Calculations on the (100) surface of HfCoAs (Pnma) (9.6 Å film) with DFT-r2SCAN yield a work function of 4.55 eV.

With DFT-r2SCAN, we obtain for Pd$_2$HfMg (No. 225) a DOS near E$_F$ (about ±0.4 eV) of 0.562 states/eV per atom.

Calculations on a 2D sheet of ReWS$_4$ (No. 2) (1 layer) with DFT-r2SCAN yield an IP of 5.92 eV.

Calculations on Pd$_{12}$Rh$_2$Co (No. 12) with r2SCAN+rVV10 (remark: doubtful: the cells may be in different spin or electronic states, so their differences needn't come from the stated change) yield a net magnetization of 0.63 Bohr magnetons per atom.

With r2SCAN+rVV10, we obtain for the (10-11) facet of Zn$_3$Ni$_2$Pd$_2$ (No. 166) (3.5 Å film) a surface energy σ of 1.92 J/m^2.

With HSE12, we obtain for the (110) facet of Sc$_3$Te$_4$ (No. 12) (7.8 Å film) (remark: doubtful: it includes the strain energy of another functional's geometry) a surface energy σ of 0.59 J/m^2.

Calculations on Cl substituting for I (next to 3 Mg) in Mg2VI6 (P-1) (1 in 24) with DFT (LDA) (remark: doubtful: it includes the strain energy of another functional's geometry) yield a substitution energy of -0.79 eV.

Calculations on the (100) facet of Zn$_3$Ru (No. 139) (7.4 Å film) with DFT-HSE06 (remark: doubtful: it includes the strain energy of another functional's geometry) yield a surface energy σ of 1.72 J/m^2.

Calculations on a sheet of YFBr2 (Immm) (3 layers) with vdW-DF2 yield an IP of 7.68 eV.

With PBEsol+SOC, we obtain for AlMnSi (No. 62) (remark: doubtful) a m$_e$* of 1.25 m_0.

With r2SCAN+rVV10, we obtain for the point defect Mn(Fe) in Zr2FePtSb2 (I-42d) (1 in every 4 substituted) (remark: doubtful) a total spin magnetic moment of the cell of 1 μ_B and a highest spin magnetic moment among all atomic sites of 1.670 μ_B.

Calculations on MnNaKH$_6$ (No. 216) with DFT-PBEsol yield a net magnetization of 0.33 Bohr magnetons per atom.

With DFT-r2SCAN, we obtain for a (100) film of CaPd2InGa (about 9 Å thick (on the ordered crystal's own axes), with Sn for the outermost Ga) a DOS near E$_F$ (about ±0.2 eV) of 0.569 states/eV per atom.

With r2SCAN0, we obtain for ZnNaSO$_4$F (No. 15) a calculated largest gap near E$_F$ of 7.811 eV and a calculated E$_{LUMO}$ − E$_{HOMO}$ of 7.811 eV.

Calculations on a sheet of HfPtS4 (C2/m) (2 layers) with HSE06+D3(BJ) yield a calculated E$_g$ (direct) of 2.204 eV.

With DFT-r2SCAN, we obtain for MoLa$_2$O$_6$ (No. 14) a calculated largest gap near E$_F$ of 2.726 eV and a calculated E$_{LUMO}$ − E$_{HOMO}$ of 2.726 eV. In the lab, MoLa2O6 (I-42m) shows a band gap of 3.65 eV (powder, absorption edge from reflection spectrum).

Calculations on the point defect Al$_{Na}^{0}$ in AlNaSe$_2$ (No. 122) (32-atom cell, from the pure elements) with DFT-HSE06 yield a formation enthalpy of 3.13 eV.

Calculations on La$_2$MgSiO$_6$ (No. 87) with optPBE-vdW (remark: doubtful: it includes the strain energy of another functional's geometry) yield a heat of formation of -3.40 eV/atom.

Calculations on V substituting for Zr in ZrTaC2 (R-3m) (1 in 8) with DFT-r2SCAN yield a DOS near E$_F$ (about ±0.4 eV) of 0.292 states/eV per atom.

Calculations on Li$_{14}$P$_2$N$_6$O$_3$ (No. 147) with r2SCAN0 yield a calculated largest gap near E$_F$ of 6.339 eV and a calculated E$_{LUMO}$ − E$_{HOMO}$ of 6.339 eV.

Calculations on the point defect Sn$_{Ga}$ in Ga$_2$Mo$_2$C (No. 194) (1 in 16) with DFT-PBEsol yield a DOS near E$_F$ (about ±0.4 eV) of 0.422 states/eV per atom.

With r2SCAN0, we obtain for Mg$_{24}$CSe$_{23}$ (No. 146) a calculated E$_{LUMO}$ − E$_{HOMO}$ of 0.000 eV and a highest spin magnetic moment among all atomic sites of 1.289 μ_B.

Calculations on Ni substituting for Mg in MgO (Fm-3m) (1 in 27) with DFT-HSE06 yield a calculated largest gap near E$_F$ of 5.569 eV, a calculated E$_{LUMO}$ − E$_{HOMO}$ of 5.569 eV, a total spin magnetic moment of the cell of 2 μ_B and a highest spin magnetic moment among all atomic sites of 1.699 μ_B. Measurements on undoped MgO (Fm-3m) find a band gap of 7.6 eV.

With DFT-HSE06, we obtain for AuKCl2 (P63/mmc) a calculated largest gap near E$_F$ of 5.001 eV and a calculated E$_{LUMO}$ − E$_{HOMO}$ of 5.001 eV.